First-principles data

## GeHF3 (#173), P = 8 GPa
r2SCANh results
calculated min. direct gap: 8.545 eV

## lutetium silver sulfide LuAgS2 (#109), P = 3 GPa
DD-r2SCANH results
calculated min. direct gap: 3.629 eV

## ZnSiO3 (#72), uniaxial strain ε = -1% along [001]
hybrid DFT (HSE06) results
calculated min. direct gap: 5.602 eV

## monoclinic KO3Cl
DFT (r2SCAN) results
calculated min. direct gap: 6.024 eV
observed: band gap = 8.0 eV (reflection and photoemission yield spectra)

## C4H6O2S2 (#2)
HSE06+D3 results
calculated min. direct gap: 3.942 eV

## C18H4I4N4S4 (#2)
DFT (LDA) results
calculated min. direct gap: 1.410 eV

## InAlTeS2 (#8)
HSE06+D3(BJ) results
calculated min. direct gap: 1.153 eV
m_h* (harmonic average over directions): 0.512 m₀

## lonsdaleite (C) (P63/mmc)
hybrid DFT (HSE06) results
calculated min. direct gap: 6.359 eV
total-energy difference E − E_C2/m: -197.0 meV atom⁻¹
observed: C (Fd-3m): smallest direct gap = 7.3 eV (ultraviolet reflectance with Kramers-Kronig analysis)

## AlSiO3 (P-31m), +1.5% biaxial strain in the (0001) plane
hybrid DFT (HSE06) results
calculated min. direct gap: 6.859 eV
m_h* (harmonic average over directions): 0.791 m₀
E(ε) − E(0): 6.212 meV atom⁻¹
average in-plane stress (tensile positive): 6.312 GPa

## indium gallium aluminum nitride InGa3Al2N6 (#146)
r2SCAN+D3(BJ) results
calculated min. direct gap: 2.524 eV

## Cd3AsCl3 (Pm)
vdW-DF3-opt2 results
calculated min. direct gap: 0.622 eV

## cesium magnesium iridium chloride CsMgIrCl6 (#149)
DD-r2SCANH results
calculated min. direct gap: 5.707 eV
median of the optical transition energies: 12.85 eV